Calculated properties

compound  symmetry  functional  K<sub>0</sub> [GPa]  measured
zinc-blende AgI  -  GGA-PBEsol  34  bulk modulus 24.3 GPa (zincblende)
Ti<sub>2</sub>HfCN<sub>2</sub>  I4/mmm  MACE-MPA-0 (machine-learned potential)  270  -
ordered Na<sub>0.75</sub>Li<sub>0.25</sub>Br<sub>0.75</sub>Cl<sub>0.25</sub>  R3m  PET-OMat-S (machine-learned potential)  16  -
NaCl-type SrTe  -  WC  36  bulk modulus 40 GPa
ordered BiSbSe<sub>1.5</sub>Te<sub>1.5</sub>  Pm  PBE+D4  39  -
Al<sub>2</sub>In<sub>4</sub>SbAs<sub>4</sub>P  P1  SevenNet-0 (machine-learned potential)  49  -
fcc Cu  -  GGA-PBEsol  165  bulk modulus 137.1 GPa (300 K, ultrasonic pulse-echo)
InAl<sub>2</sub>P<sub>2</sub>As  P3m1  SevenNet-0 (machine-learned potential)  70  -
Mg<sub>3</sub>Al<sub>2</sub>Si<sub>3</sub>N<sub>8</sub>  Pm  SevenNet-l3i5 (machine-learned potential)  171  -
ordered HfSn<sub>0.5</sub>Ge<sub>0.5</sub>O<sub>4</sub>  Immm  DFT-LDA  231  -
Mo-Fe-Pt-Ni compound MoFePtNi  P4mm  PET-OMat-S (machine-learned potential)  220  -
Fe2NiAl3  P-3m1  PET-OMat-S (machine-learned potential)  171  -
In<sub>4</sub>GaAlN<sub>6</sub> (indium gallium aluminum nitride)  Cm  MACE-MPA-0 (machine-learned potential)  128  -
Hf<sub>2</sub>CoNi<sub>3</sub>Si<sub>4</sub> (hafnium cobalt nickel silicide)  Cm  PET-OMat-S (machine-learned potential)  176  -
CrTiZrN<sub>3</sub> (chromium titanium zirconium nitride)  Imm2  MACE-MPA-0 (machine-learned potential)  223  -
ZnSiO<sub>3</sub>  C2/m  GGA-PBEsol  180  ZnSiO3 (high-pressure P21/c clinopyroxene): bulk modulus 68 GPa (high-pressure phase, K0 referred to zero pressure)
TiZrNTe<sub>2</sub>  R3m  PBE+D3(BJ)  63  -
CuAg<sub>3</sub>O<sub>2</sub> (copper silver oxide)  R-3m  GGA-PBE  74  -
Al<sub>6</sub>As<sub>5</sub>P  P31m  GGA-PBE  70  -
Ca<sub>4</sub>Se<sub>3</sub>O  Pm-3m  GGA-PBEsol  57  -
Co-Pt-Al compound CoPtAl<sub>2</sub>  P4/mmm  GGA-PBE  179  -
In2GeSiO7  Cm  SevenNet-0 (machine-learned potential)  134  -
TiIrSi2  P21/m  PET-MAD-S 1.6 (machine-learned potential)  171  -
ordered LaMg<sub>0.75</sub>Zn<sub>0.25</sub>  Im-3m  GGA-PBE  36  -